Crystal	Space group	System	Functional	Remark	Result	measured
Mn₃Mo₅Zr₄	P6₃/mmc, No. 194	-	DFT (PBE)	-	formation energy per atom -0.13 eV per atom	-
TeSeO₆	Pmma, No. 51	-	DFT (PBE)	doubtful	electronic density of states near the Fermi level (within about 0.4 eV) 0.491 states/eV per atom	-
Hf2MoN3	P-3m1	-	WC	-	electronic density of states near the Fermi level (within about 0.2 eV) 0.461 states/eV per atom	-
Fe₂S₃ (ferric sulfide)	R3̄c, No. 167	uniaxial strain ε = -1.5% along [0001]	DFT (PBE)	-	volume 13.7 Å³ per atom	-
AuSb₄	Ccce, No. 68	-	DFT (r2SCAN)	doubtful	electronic density of states near the Fermi level (within about 0.2 eV) 0.415 states/eV per atom	-
GaScN₂	P4/mmm, No. 123	uniaxial strain ε = -2.4% along [100]	hybrid DFT (HSE06)	-	calculated minimum direct energy gap 1.408 eV	-
Heusler Pd₂LiGe	-	-	PW91	-	volume 14.3 Å³ per atom	-
Hf3SnO8	Pmm2	-	HSE06@PBE	-	calculated minimum direct energy gap 4.512 eV	-
Pb₂CGe	P4̄m2, No. 115	-	SevenNet-l3i5 (machine-learned potential)	-	lowest zone-center optical phonon frequency (negative if imaginary) 55.23 cm⁻¹	-
SnSi₇Ge₈	Pm, No. 6	-	DFT (PBEsol)	-	formation energy per atom 0.04 eV per atom	-
Zr₇HfN₈	C2/m, No. 12	under biaxial strain of -1.5% in the (001) plane	DFT (PBEsol)	-	electronic density of states near the Fermi level (within about 0.4 eV) 0.309 states/eV per atom; strain energy 7.829 meV per atom; ⟨σ_∥⟩ (tension positive) -7.349 GPa	-
RuMo	Pm3̄m, No. 221	-	rSCAN	-	electronic density of states near the Fermi level (within about 0.2 eV) 1.066 states/eV per atom; average band velocity magnitude at E_F 4.929 10⁵ m/s; spin polarisation of the electronic states near the Fermi level 35.72 %; maximum site-projected spin moment 0.778 μB	-
SnSi₇C₈	Pm, No. 6	-	GFN1-xTB (tight binding)	-	effective mass of electrons 0.54 mₑ	-
WO₃ (tungsten(VI) oxide)	P4/nmm, No. 129	-	DFT (r2SCAN)	-	volume 14.0 Å³ per atom	volume = 13.83 Å³/atom (diffraction)
GeSi₇C₈	P3m1, No. 156	uniaxial strain ε = -2.25% along [0001]	DFT (PBE)	-	effective mass of electrons 0.34 mₑ	-
Ag₂Cs₂SiGeO₆	C2, No. 5	-	DFT (PBEsol)	-	D_calc 5.305 g/cm^3; mean nearest-neighbour distance 1.958 Å; cell parameter a 6.218 Å; lattice parameter b 13.18 Å; lattice constant c 5.247 Å; lattice angle β of the conventional cell 99.04 deg	-
Al₂GaAs₃	Cc, No. 9	-	DFT (PBEsol)	-	bulk modulus 71 GPa	-
TlYSn2O6	I-42m	-	DFT-LDA	doubtful: it includes the strain energy of another functional's geometry	formation energy per atom -2.03 eV per atom	-
Ni2Ge3	P-3m1	-	DFT (PBE)	-	formation energy per atom -0.08 eV per atom	-
Sn₄Cu₃Au₄Pd	C2/m, No. 12	uniaxial strain ε = -1.2% along [001]	DFT (r2SCAN)	-	d_max from Cu to its first coordination shell 2.925 Å; mean transverse normal strain 0.386 %	-
SnNbPb₂O₆	P4/mmm, No. 123	-	DFT (PBE)	-	electronic density of states near the Fermi level (within about 0.2 eV) 0.313 states/eV per atom	-
BeBrCl	Ima2, No. 46	-	PBE+D3(BJ)	-	volume 24.5 Å³ per atom	-
AuInO	P4/mmm, No. 123	-	DFT (PBE)	-	electronic density of states near the Fermi level (within about 0.2 eV) 0.316 states/eV per atom; average band velocity magnitude at E_F 5.170 10⁵ m/s	-
LaB₆ (lanthanum hexaboride)	Pm3̄m, No. 221	under biaxial strain of +1.5% in the (001) plane	MS2	-	electronic density of states near the Fermi level (within about 0.2 eV) 0.131 states/eV per atom	-